Calculated properties

crystal & symmetry & system & theory & remark & result & measured \\
\hline
CuTe2Cl & - & sheet & PBE+D3(BJ) & - & electron affinity χ 4.10 eV & - \\
TiW & No. 65 & [001] axis strained uniaxially by +1.2% & EAM (force field) & - & mean atomic volume 16.9 Å3/atom & - \\
As2In3P & No. 20 & - & PBEsol & - & mean atomic volume 27.3 Å3/atom & - \\
AlIn2P3 & No. 156 & - & PBE & - & lowest optical-branch frequency at the BZ center (negative for an imaginary mode) 50.36 1/cm & - \\
Al3As5Ga3N & No. 25 & ε_biax = +1.6% in the (001) plane & optB88-vdW & - & direction-averaged hole mass mh (harmonic mean) 0.470 m_0 & - \\
CsCl-type AgLi & No. 221 & - & PBE & - & mean atomic volume 16.1 Å3/atom & volume = 15.90 Å³/atom (diffraction) \\
Bi2FeO6Ru & No. 146 & ε_biax = +1% in the (0001) plane & PBEsol & doubtful & spin polarisation near the Fermi level 43.55 % & - \\
Cd3ICl5 & - & sheet & RPBE & doubtful & IP 7.05 eV & - \\